First-principles data

## Sn3Pt2Se10 in P-3m1, ε_biax = -1% in the (0001) plane
r2SCAN+D3(BJ) results
(0001) out-of-plane strain: 1.317 %

## Zn6S2Te3Se in P1, at p = 4 GPa
HSE06 hybrid DFT results
distance from S to its farthest first-shell neighbor: 2.353 Å
ΔV/V0: -5.893 %

## tetragonal Nb5Ge3
r2SCAN meta-GGA results
atomic volume: 16.8 Å^3/atom

## HgVS2 in Pmc21, no spin
v2-sregTM results
density of states within about 0.4 eV of the Fermi energy: 0.597 states/eV per atom

## Mg2Pt2ZnIn in P-4m2
WC results
density of states within about 0.2 eV of the Fermi energy: 0.411 states/eV per atom

## Au4Zn4Ge in I4/mmm
DFT-LDA results
density of states within about 0.2 eV of the Fermi energy: 0.270 states/eV per atom

## Ti4Ga2GeC in P-3m1
r2SCAN meta-GGA results
calculated E_gap: 0.00 eV

## MoGa2 in P6_222, ε_biax = -0.75% in the (0001) plane
DFT (PBEsol) results
density of states within about 0.4 eV of the Fermi energy: 0.457 states/eV per atom
energy difference ΔE with respect to the unstrained lattice: 2.150 meV/atom
mean biaxial stress (tension positive): -2.532 GPa

## Ti4CuAl in P4/mmm
DFT-LDA results
remark: doubtful: it includes the strain energy of another functional's geometry
formation enthalpy: -0.17 eV per atom

## LiRuO3 in R-3c
SevenNet-l3i5 (machine-learned potential) results
atomic volume: 10.1 Å^3/atom

## BaCa2Ag2Ga2 in R-3m
vdW-DF results
remark: doubtful: it relaxed to a cell whose proportions differ from the given one's by over 8%
calculated E_gap: 0.00 eV

## LaY4Ga5 in P4/mmm
DFT (PBEsol) results
atomic volume: 22.6 Å^3/atom

## NaCa2Fe2N3 in Cc
PET-OMat-S (machine-learned potential) results
arithmetic mean of the Voigt and Reuss shear moduli: 20.33 GPa
isotropic Young's modulus in the Voigt–Reuss–Hill (VRH) scheme: 55.12 GPa
Poisson's ratio νH in the Hill approximation: 0.355
aggregate compressional wave velocity VP: 4.983 km/s
shear sound speed (polycrystalline): 2.359 km/s
Debye temperature ΘD from the average sound velocity: 323.4 K

## NbSn4S6Se4 in P3m1
r2SCAN+D3(BJ)-ATM+SOC results
density of states within about 0.4 eV of the Fermi energy: 0.171 states/eV per atom

## PrScOS2 in P4/nmm
HSE06 hybrid DFT results
largest single-site spin moment (m_max): 1.860 μ_B

## C2Cl4N3Sb in Cmcm
rVV10 results
atomic volume: 20.5 Å^3/atom

## Tl2IrBr5 in P4/mmm
MACE-MPA-0 (machine-learned potential) results
arithmetic mean of the Voigt and Reuss shear moduli: 4.94 GPa
isotropic Young's modulus in the Voigt–Reuss–Hill (VRH) scheme: 13.04 GPa
elastic constant C11: 23.74 GPa
elastic constant C12: 0.41 GPa
elastic constant C13: 5.18 GPa
elastic constant C33: 48.29 GPa

## Ba2Ni3PdP8 in P-4m2
HSE06 hybrid DFT results
calculated E_gap: 0.00 eV

## GaAlBP3 in Cm
HSE06 hybrid DFT results
atomic volume: 17.1 Å^3/atom

## calcium ferrite-type CaAl2O4
DFT (PBEsol) results
atomic volume: 9.4 Å^3/atom
lab value: CaAl2O4 (P21/c): volume = 12.73 Å³/atom (diffraction)

## Cs2CdSe2 in Ibam
DFT (PBEsol) results
CBM effective mass: 0.25 m0

## RbNa2Bi in Pmmn
DFT (PBEsol) results
bulk modulus K: 12 GPa

## ordered Mg0.5Hg0.5Se in I-42d
HSE06 hybrid DFT results
lattice parameter a: 6.044 Å
length of lattice vector c: 12.19 Å
mass density: 5.709 g/cm3
mean NN distance: 2.602 Å

## YCuGeS3 in P2_1/m, constrained to the YCuSnS3 lattice
HSE06 hybrid DFT results
mean NN distance: 2.437 Å
Ge-site bond length averaged over the 3 nearest neighbours: 2.480 Å

## Y2Ga2Sn2N in I4/mmm
TPSS results
density of states within about 0.2 eV of the Fermi energy: 0.357 states/eV per atom

## AgInGa5 in P4/mmm, +2.4% biaxial strain in (110), no Poisson relaxation
DFT (PBEsol) results
density of states within about 0.2 eV of the Fermi energy: 0.378 states/eV per atom
mean biaxial stress (tension positive): 2.117 GPa

## ordered Ba0.5Sr0.5Zn in R3m
r2SCAN+SOC results
atomic volume: 37.1 Å^3/atom

## BaGa4O7 in Pmn21
SG4 results
median optical transition energy E_med: 9.174 eV

## YWO4 in Cmmm
DFT-LDA results
formation enthalpy: -2.98 eV per atom

## NbVZr2Ti4As4 in Amm2
MACE-MPA-0 (machine-learned potential) results
bulk modulus K: 147 GPa

## Ca2Ir3Si in R-3m
r2SCAN meta-GGA results
lattice parameter a: 5.503 Å
length of lattice vector c: 11.86 Å
mass density: 10.97 g/cm3
mean NN distance: 2.670 Å

## SnCu3O4 in Pmm2
DFT (PBEsol) results
atomic volume: 12.5 Å^3/atom